Computed values

Nb2LiCsO6 (space group P4/mmm)
functional: r2SCAN0
calculated minimum direct energy gap: 3.646 eV

ZnHgSSe (space group Pmm2), keeping the CdZnSSe lattice
functional: revPBE
calculated minimum direct energy gap: 0.181 eV

TiSi2O6 (space group C2), biaxial ε∥ = -2%, (001) plane
functional: HSE06 hybrid DFT
calculated minimum direct energy gap: 6.104 eV

Cd3SiO5 (space group P4/nmm)
functional: HSE06@PBE
calculated minimum direct energy gap: 2.470 eV

ordered In0.375Ga0.625Se, atomically thin sheet, under an in-plane biaxial strain of -1%
functional: HSE06@PBE
calculated minimum direct energy gap: 2.921 eV

CsInO2 (space group P63/mmc), at 4 GPa
functional: HSE06@PBE
calculated minimum direct energy gap: 3.809 eV

ordered Mg0.5Zn0.5O (space group Pmn21), +1% strain applied along the [010] axis
functional: PBE+D3(BJ)
calculated minimum direct energy gap: 1.806 eV
expt.: Mg0.5Zn0.5O (alloy, P63mc): band gap 4.5 eV (film)

TaLuO4 (space group P-4m2)
functional: GW (G0W0@PBE)
remark: doubtful: the step to a band edge, which was taken from another method's bands, may not hold here
calculated minimum direct energy gap: 2.585 eV

SnGeSi2O8 (space group P2/m), +3% uniaxial strain along [010], other dimensions held
functional: HSE06@PBE
calculated minimum direct energy gap: 3.547 eV

SrGeMoO6 (space group P312)
functional: GW (G0W0@PBE)
calculated minimum direct energy gap: 3.574 eV

K2SbNbO6 (space group Fm-3m)
functional: HSE06@PBE
calculated minimum direct energy gap: 3.915 eV

Ga4AlP5 (space group Imm2), -1.5% biaxial strain in the (010) plane
functional: DFT (PBEsol)
calculated minimum direct energy gap: 1.400 eV